formula & symmetry & case & experiment & theory & remark & result \\
\hline
hexagonal TiNbInC & P$\bar{6}$m2, No. 187 & (11$\bar{2}$0) surface plane, 7.9 Å thick & - & PET-OMat-S (machine-learned potential) & - & surface energy γ 2.11 J/m² \\
TaPbSe2 & P-6m2 & (11-20) surface, 5.2 Å film & - & GGA-PBE & - & mean nearest-neighbour distance 2.675 Å; film thickness measured between the outermost atomic centers 3.889 Å; min. internuclear distance 2.502 Å \\
IrCoSi2 & P21 & (001) surface, 4.6 Å film & - & MACE-MPA-0 (machine-learned potential) & - & surface energy γ 1.56 J/m² \\
orthorhombic Ni$_{3}$Fe & Pmmn, No. 59 & (1 0 0) surface plane, 4.1 Å thick & - & GGA-PBE & - & magnetization M 1.26 μB per atom \\
monoclinic RbInBr$_{4}$ & P2$_{1}$/c, No. 14 & - & - & GGA-PBEsol & - & min. internuclear distance 2.580 Å \\
orthorhombic Sn$_{2}$Si$_{3}$CGe$_{4}$ & Imm2, No. 44 & (0 1 0) surface plane, 6.0 Å thick & - & GGA-PBE & - & workfunction 4.75 eV \\
orthorhombic In$_{2}$ScN$_{3}$ & Cmc2$_{1}$, No. 36 & neutral vacancy on the Sc sublattice (V$_{\mathrm{Sc}}$), 24-atom simulation cell & - & GGA-PBE & - & average displacement of first-nearest-neighbor atoms away from the defect site 0.297 Å; max. displacement of host atoms 0.326 Å \\
tetragonal silicon dioxide & I4$_{1}$/amd, No. 141 & B at the Si position (B$_{\mathrm{Si}}$), site fraction 1/10 & - & GGA-PBEsol & - & a-axis length 3.553 Å; cell parameter along the c axis 8.252 Å; average bond length at the dopant site (6 nearest neighbors) 1.813 Å; relative variation of the volume per atom -0.818 % \\
InGaSeTe & R3m & sheet, 1 layer & - & PBE+D3(BJ) & doubtful & ionisation energy 4.89 eV \\
tetragonal Hf$_{3}$Ge$_{2}$ & P4/mbm, No. 127 & (1 0 0) surface plane, 3.6 Å thick & - & GGA-PBE & doubtful: it includes the strain energy of another functional's geometry & surface energy γ 2.20 J/m² \\
trigonal silver gallium oxide & P3m1, No. 156 & (11$\bar{2}$0) surface plane, 7.7 Å thick & - & LDA & - & mean nearest-neighbour distance 1.907 Å; film thickness measured between the outermost atomic centers 6.994 Å; min. internuclear distance 1.775 Å \\
rhombohedral Co$_{3}$In$_{2}$S$_{2}$ & R$\bar{3}$m, No. 166 & - & - & GGA-PBE & doubtful & density of states N(E) averaged over approximately E$_{F}$ ± 0.4 eV 0.723 states/eV per atom \\
MgO & Fm-3m & (110) surface, 6.0 Å film & MgO (Fm-3m): electron affinity = 1 eV & PBEsol+D3(BJ) & - & electron affinity 2.49 eV \\
HInO2 & Pmn21 & (100) surface, 10.0 Å film & HInO2 (Pmn21): optical gap = 3.7 eV (at an unstated temperature, by diffuse reflectance, on a powder) & PBE0@PBE & - & calculated minimum direct band gap 4.058 eV \\
trigonal In$_{6}$SbAs$_{2}$P$_{3}$ & P31m, No. 157 & (10$\bar{1}$0) surface plane, 6.5 Å thick & - & r²SCAN & - & calculated minimum direct band gap 1.549 eV \\
monoclinic Ge$_{2}$Hf$_{3}$SiN$_{8}$ & Pm, No. 6 & - & - & GGA-PBEsol & - & average electron effective mass 0.42 m0 \\
hexagonal cesium nickel trichloride & P6$_{3}$/mmc, No. 194 & - & - & GGA-PBEsol & - & E$_{form}$ -1.27 eV per atom \\
hexagonal MoSiC$_{2}$ & P6$_{3}$mc, No. 186 & P at the C position (P$_{\mathrm{C}}$) (next to 3 Mo and 1 Si), site fraction 1/16 & - & r²SCAN & - & substitutional energy -1.03 eV \\
rhombohedral Hf$_{2}$CN & R$\bar{3}$m, No. 166 & P at the C position (P$_{\mathrm{C}}$), 25% P substitution & - & GGA-PBE & - & density of states N(E) averaged over approximately E$_{F}$ ± 0.4 eV 0.252 states/eV per atom \\
TiMoAl4 & C2/m & (001) surface, 6.0 Å film & - & GGA-PBEsol & - & mean nearest-neighbour distance 2.664 Å; film thickness measured between the outermost atomic centers 4.292 Å; min. internuclear distance 2.590 Å \\
Ge9Si & Cm & neutral Ge vacancy (site 1 of 9), 30-atom cell, Si-rich & - & LDA & doubtful & formation enthalpy 2.03 eV \\
NiPt & - & (100)-oriented slab, around 9 Å thick, {111} surface in the parent cubic setting, substitutional Ru on the outermost Pt sites & - & GGA-PBE & - & workfunction 5.16 eV \\
orthorhombic GaSBr & Pmmn, No. 59 & two-dimensional (2D) nanosheet, number of layers: 1 & - & rev-vdW-DF2 & - & ionisation energy 6.53 eV \\
monoclinic Sr$_{3}$Mg$_{3}$N$_{4}$ & P2/m, No. 10 & - & - & r²SCAN & doubtful & density of states N(E) averaged over approximately E$_{F}$ ± 0.4 eV 0.031 states/eV per atom \\